First-principles data

Formula & Space group & Case & Theory & Remark & Result & expt. \\
\hline
Ag$_2$HgSe$_4$Si & I-42m, #121 & +4.5% shear deformation between [110] and [001] & PET-MAD-S 1.6 (machine-learned potential) & without LO-TO splitting & maximum zone-center phonon frequency (no LO-TO splitting) 398 cm-1 & - \\
GaLiNbRh & F-43m, #216 & - & hybrid DFT (HSE06) & - & calculated bandgap energy 0.99 eV & - \\
NiAs-type AlP & - & under an applied pressure of 8 GPa & DFT (PBEsol) & - & N(E) within ~0.2 eV of E$_F$ 0.169 states/eV per atom; average Fermi velocity 5.836 10⁵ m/s & - \\
Ba$_2$CoSn & R3m, #160 & - & DFT-LDA & - & N(E) within ~0.2 eV of E$_F$ 1.290 states/eV per atom; average Fermi velocity 1.837 10⁵ m/s; maximum local spin moment 0.000 μ_B & - \\
ordered Ga$_{0.75}$Al$_{0.25}$P$_{0.25}$As$_{0.75}$ & P3m1, #156 & - & DFT (r2SCAN) & without LO-TO splitting & maximum zone-center phonon frequency (no LO-TO splitting) 383 cm-1 & - \\
InPS$_4$ & I-4, #82 & +1% uniaxial deformation along [001] & DFT-LDA & - & cell volume per atom 22.5 Å^3/atom & unstrained InPS4 (I-4): volume = 23.87 Å³/atom (diffraction) \\
full-Heusler Co$_2$MnSn & - & +1.5% uniaxial deformation along [110] & DFT (PBEsol) & - & N(E) within ~0.2 eV of E$_F$ 0.336 states/eV per atom; average Fermi velocity 5.248 10⁵ m/s; electron spin polarization in an energy window around E$_F$ 80.70 %; maximum local spin moment 3.152 μ_B; E(ε) − E(0) 2.011 meV atom⁻¹; axial stress under uniaxial loading (tensile positive) 3.420 GPa & unstrained Co2MnSn (L2_1, Fm-3m): ordered moment = 4 μB (for Mn) \\
BeS$_3$SeZn$_3$ & Pmm2, #25 & - & optB88-vdW & - & E$_f$ -0.95 eV/atom & - \\
ordered Sn$_{0.25}$Ge$_{0.5}$Si$_{0.25}$Se$_2$ & P-4, #81 & - & DFT (PBEsol) & - & calculated bandgap energy 1.42 eV & - \\
AsLaNi & P6$_3$/mmc, #194 & - & hybrid DFT (HSE06) & - & N(E) within ~0.2 eV of E$_F$ 0.146 states/eV per atom & - \\
Na6AsPS8 & Pm & - & hybrid DFT (HSE06) & - & calculated bandgap energy 3.44 eV & - \\
Na2CdGeSe4 & I-4 & - & vdW-DF3-opt1 & - & cell volume per atom 27.7 Å^3/atom & - \\